Computed values

With HSE06 hybrid DFT, we obtain for Ge2Te3 (space group P-3) a theoretical band gap Eg of 1.68 eV.
With r2SCAN meta-GGA, we obtain for K2NaFeO3 (space group Cmme) a theoretical band gap Eg of 2.64 eV.
With r2SCAN meta-GGA, we obtain for the (112̄2) Al2 Hf3 Pd3 surface (space group P6₃/mcm) a vacuum work function of 4.09 eV.
Calculations on hafnium tritelluride (space group Cmcm) with r2SCAN+rVV10 yield an enthalpy of formation of -0.50 eV atom⁻¹.
Calculations on Ga7Ti8RuF48 (space group P-1) with r2SCAN+U yield a cell volume per atom of 12.6 Å^3/atom.
Calculations on the (2 1 1) Mn1 Sn15 Te16 surface (space group Im3̄m) with r2SCAN+rVV10 yield a surface energy γ of 0.42 J/m2.
With r2SCAN+rVV10, we obtain for In1 La3 O6 (space group Cmc2₁) a D_calc of 6.40 g/cc, a formation energy ΔEcp relative to the most competing phases of 42 meV/atom and an atomization energy per atom of 6.50 eV atom⁻¹.
Calculations on Ag2 Ca1 Te2 (space group P3̄m1) with HSE06 with spin-orbit coupling where it matters, at 300 K yield a valence-band DOS effective mass md* from HSE06 of 0.35 m_e.
With RPBE, we obtain for the (10-10) surface of LuOs3B2 (space group P6/mmm) (remark: on the LuOs side of (10−10), next to Lu and Os) a ΔE‡(N₂* dissociation, RPBE) of 1.02 eV, a dissociative chemisorption energy of N₂ with fragments on neighbouring sites at the RPBE level of -1.83 eV and a RPBE transition-state energy for N₂ dissociation of -0.299 eV.
With r2SCAN+U, we obtain for Cr2 Li3 O6 V1 (space group C2/m) a cell volume per atom of 8.8 Å^3/atom.
With r2SCAN+rVV10, we obtain for a neutral Sb monovacancy in orthorhombic BiSbSe₃ (space group Pnma) (Sb-rich) a formation energy E_f of 2.14 eV.
Calculations on CaMn8O16 (space group Pc) with r2SCAN+U yield an enthalpy of formation of -2.02 eV atom⁻¹.
In experiments on BaS3 (P-421m), the optical gap is 2.6 eV (give or take 0.1, at room temperature, from a Tauc plot of transmittance, on a polycrystalline film). With evGW0 from r2SCAN, we obtain for barium trisulfide (space group P4̄2₁m) an evGW0 direct band gap of 3.22 eV.
With r2SCAN meta-GGA, we obtain for DyCu4Ag (space group F-43m) an enthalpy of formation of -0.25 eV atom⁻¹.
Calculations on the (0 0 1) Ba2 Ca1 O6 Pd3 surface (space group Fmmm) with r2SCAN meta-GGA yield a surface energy γ of 1.13 J/m2.
Experiment gives K1 Mg4 O12 P3 (Pnnm) a density of 2.898 g/cm³ (orthorhombic, X-ray density). Calculations on K1 Mg4 O12 P3 (space group Pnnm) with r2SCAN meta-GGA yield a D_calc of 2.90 g/cc, a formation energy ΔEcp relative to the most competing phases of -9 meV/atom and an atomization energy per atom of 5.41 eV atom⁻¹.
With r2SCAN meta-GGA, we obtain for the (213̄0) C1 Hf2 Si1 surface (space group P6₃/mmc) a vacuum work function of 3.19 eV.
Calculations on zircon-type terbium(III) arsenate with r2SCAN+rVV10 yield a D_calc of 6.29 g/cc and a formation energy ΔEcp relative to the most competing phases of 11 meV/atom.
Calculations on the (001) surface of Re2FeSi (space group Imm2) with r2SCAN meta-GGA (remark: on the ReFe side of (001), with the saddle 0.02 eV below the gas) yield a r²SCAN barrier height Eb for dissociative chemisorption of gaseous NH₃ of 0.00 eV.
Calculations on the S interstitial in C3 Hf2 V2 (space group C2/m) with r2SCAN meta-GGA yield a binding energy for single-S insertion of -0.45 eV, an effective volume of one added sulfur atom of 13.7 Å^3 and a net cell magnetic moment change ΔM for one added S atom of 0.00 Bohr magnetons.
Calculations on K1 Mg1 P1 (space group P4/nmm) with r2SCAN+rVV10 yield a cell volume per atom of 24.6 Å^3/atom.
With r2SCAN meta-GGA, we obtain for the (101̄1) N1 Zn1 Zr2 surface (space group P6₃/mmc) a vacuum work function of 3.55 eV.
Calculations on La3 O6 Zn1 (space group Cmc2₁) with HSE06 hybrid DFT yield a theoretical smallest direct gap of 0.85 eV.
Calculations on chromium diselenide (space group P3̄m1) with r2SCAN+rVV10 yield a net magnetization of 0.77 μB per atom.